First-principles data

r2SCAN+rVV10 gives LiCu3TiSe4 (P-43m) an E_form of -0.80 eV per atom. PBEsol gives the (213) face of pentaniobium trisilicide (I4/mcm) a surface formation energy of 2.50 J/m2. r2SCAN predicts that Sr2LaO3 (Immm) has an elastic shear modulus of 60 GPa and a Young's modulus (Y) of 152 GPa. HSE06 predicts that Li5AlCl8 (Cmmm) has a calculated bandgap energy of 6.80 eV. r2SCAN+rVV10 gives Fe2Ga2Se5 (C2/m) a ρ of 5.42 g cm⁻³, an energy relative to the most stable decomposition products of 65 meV atom⁻¹ and a cohesive energy (E_coh) of 3.76 eV per atom. r2SCAN+U gives CaZrMo(PO4)3 (R3c) an E_form of -2.88 eV per atom. r2SCAN+rVV10 gives Ag8Cd4HfSi3Te8Se8 (C2) an elastic shear modulus of 12 GPa and a Young's modulus (Y) of 33 GPa. r2SCAN predicts that Na2Sn2Se3 (I2_13) has a ρ of 4.50 g cm⁻³, an energy relative to the most stable decomposition products of 42 meV atom⁻¹ and a cohesive energy (E_coh) of 3.11 eV per atom. HSE06 gives BaLa7Mg5Nb3O24 (P1) an E_form of -3.20 eV per atom. r2SCAN+rVV10 predicts that K2LiGaAs2 (Ibam) has a mean atomic volume of 24.5 Å³ per atom. In the lab, K2LiGaAs2 (Cmce) shows a volume of 24.63 Å³/atom (diffraction). r2SCAN+U gives Sr16NbV7O32 (P4/mmm) (remark: the magnetic order is undecided) a net magnetization of 0.04 μB/atom. r2SCAN+rVV10 gives Cd3Zn2TeSe4 (Cm) a net magnetization of 0.00 μB/atom. r2SCAN predicts that Sr2Fe2Ge2N (C2/m) has a bulk modulus B0 of 56 GPa. DD-RSH-CAM with spin-orbit coupling predicts that ε-indium sulphide has a calculated bandgap energy of 1.57 eV. Experiment gives In2S3 (β, I41/amd) a band gap of 2.0 eV. r2SCAN+rVV10 predicts that LiSn3Te4 (Cmmm) has an E_form of -0.43 eV per atom. r2SCAN predicts that CuAlSnSe4 (I-4) has an elastic shear modulus of 23 GPa and a Young's modulus (Y) of 57 GPa.